According to PET-OMat-S (machine-learned potential), LiSc$_{2}$Ga$_{2}$ [No. 127] (-1.2% biaxial strain in the (100) plane) has a volume per atom of 19.4 Å3/atom.
At the MS2 level, In$_{3}$As$_{2}$Sb [No. 119] shows a volume per atom of 30.2 Å3/atom.
According to PBE+D3, CdSnO$_{3}$ [No. 155] (remark: doubtful: it includes the strain energy of another functional's geometry) has a formation energy per atom of -1.47 eV/atom.
According to MACE-MPA-0 (machine-learned potential), rutile-type MgF$_{2}$ (on the lattice of FeF2) has a G$_{H}$ of 36.54 GPa, a VRH Young's modulus of 88.23 GPa, a C11 of 83.73 GPa, a C12 of 36.39 GPa, a C13 of 26.70 GPa and a C33 of 105.5 GPa. Experiment gives unstrained MgF2 (P42/mnm) a Young's modulus of 114.37 GPa (polycrystal, hot-pressed) and a C13 of 62 GPa (single crystal). Experiment gives unstrained MgF2 (rutile, P42/mnm) a shear modulus of 54.6 GPa (single crystal, 293 K, Hill average from single-crystal constants, ultrasonic pulse). Experiment gives unstrained MgF2 (tetragonal, P42/mnm) a C11 of 137 GPa (single crystal, 298 K), a C12 of 87 GPa (single crystal, 298 K) and a C33 of 199 GPa (single crystal, 298 K).
According to HSE06@PBE, HfZr$_{2}$GeO$_{8}$ [No. 82] (-0.5% biaxial strain in the (001) plane) has a calculated E$_{gap}$ of 6.28 eV.
At the LDA level, Re2Se3Te [P3m1] (on the lattice of W2Se3Te) shows a mean density of states in a window of roughly ±0.4 eV centred on E$_{F}$ of 0.833 states/eV per atom and a largest atomic spin magnetic moment of 0.001 μB.
At the GGA-PBEsol level, ZrSiO$_{4}$ [No. 186] shows a calculated E$_{gap}$ of 5.02 eV. In experiments on ZrSiO4 (body-centred tetragonal, I41/amd), the band gap is 6.5 eV (approximate experimental value).
According to GGA-PBEsol, Sn$_{9}$Ge$_{3}$O$_{16}$ [No. 21] (on the lattice of Sn9Pb3O16) has an average electron effective mass of 0.33 m_0.
According to PET-OMat-S (machine-learned potential), Ni$_{3}$Pt [No. 221] (on the lattice of Ni3Fe) has a G$_{H}$ of 125.5 GPa, a VRH Young's modulus of 332.3 GPa, a C11 of 416.6 GPa, a C12 of 263.8 GPa and a C44 of 175.0 GPa.
According to GGA-PBE, Cd$_{2}$SeTe [No. 160] (on the lattice of Hg2SeTe) has a C44 of 12.33 GPa, a ν$_{VRH}$ of 0.321, a longitudinal wave velocity of the polycrystalline aggregate of 3.181 km s⁻¹, a v$_{t}$ (polycrystal) of 1.633 km s⁻¹ and an elastic Debye temperature θ$_{D}$ of 168.6 K.
According to HSE06@PBE, Al$_{4}$Te$_{2}$SeS [No. 156] (at 2 GPa) has a calculated lowest direct bandgap of 1.917 eV.
According to r²SCAN, LaIrSi$_{3}$ [No. 107] (-2% biaxial strain in the (001) plane) has an a-axis lattice constant of 4.201 Å, a unit-cell edge length c of 10.01 Å, a crystal density of 7.804 g/cm³, a mean NN distance of 2.521 Å, a distance from iridium to the closest atom in its first coordination shell of 2.374 Å and a maximum first-shell bond length around iridium of 2.394 Å. Experiment gives unstrained LaIrSi3 (BaNiSn3-type tetragonal, I4mm) a = 4.278, c = 9.831 Å (300 K, powder neutron diffraction).
According to LDA, CdO [No. 216] (-0.75% biaxial strain in the (001) plane) has a volume per atom of 15.8 Å3/atom. In the lab, unstrained CdO (Fm-3m) shows a volume of 12.94 Å³/atom (diffraction).
At the PBEsol0 level, GaAlNP [No. 156] (at 3 GPa) (remark: doubtful: the run may have ended in a false, metastable or unconverged electronic or spin state) shows a calculated lowest direct bandgap of 0.802 eV.
At the RPBE+D3 level, Bi$_{5}$AsSe$_{3}$Te$_{3}$ [No. 156] (+3% biaxial strain in the (0001) plane, other dimensions held) (remark: doubtful: the k-points may have missed a band edge, or a crossing of bands) shows a calculated E$_{gap}$ of 0.16 eV.
According to MACE-MPA-0 (machine-learned potential), Pt$_{2}$Co$_{2}$GeSi$_{3}$ [No. 6] has a volume per atom of 13.8 Å3/atom.
According to GGA-PBE, SiGe [No. 194] has a K$_{0}$ of 71 GPa.
According to r²SCAN, Ga3AlP3Sb [Pmm2] has a harmonic average of the effective mass of holes over crystal directions of 0.220 m_0.
According to vdW-DF-cx, CdI2-type SnSe$_{2}$ has a calculated E$_{gap}$ of 0.17 eV. As measured, it has a band gap of 1.0 eV.
According to MACE-MPA-0 (machine-learned potential), Zr$_{4}$HfCN$_{4}$ [No. 160] (remark: without LO-TO splitting) has a highest Γ-point phonon frequency of 528 1/cm.
According to GGA-PBE, GaAlNSb [No. 160] (on the lattice of GaAlNAs) has a mean density of states in a window of roughly ±0.2 eV centred on E$_{F}$ of 0.302 states/eV per atom and an average electron speed at the Fermi level of 5.411 10⁵ m/s.
At the GGA-PBE level, Ag$_{2}$AuIn$_{3}$Sn$_{2}$ [No. 6] shows a crystal density of 8.410 g/cm³, a mean NN distance of 2.834 Å, an a-axis lattice constant of 5.690 Å, a cell length b of 4.533 Å, a unit-cell edge length c of 7.614 Å and an angle between the a and c axes of the conventional cell of 91.10 deg.
At the GGA-PBEsol level, La$_{2}$BiSb$_{3}$ [No. 39] (remark: doubtful) shows a mean density of states in a window of roughly ±0.4 eV centred on E$_{F}$ of 0.429 states/eV per atom.
At the r²SCAN level, wurtzite GaN [No. 186] (+3.6% biaxial strain in the (0001) plane) shows a calculated lowest direct bandgap of 1.825 eV. Experiment gives unstrained GaN (wurtzite, P63mc) a band gap of 3.4 eV (at Γ).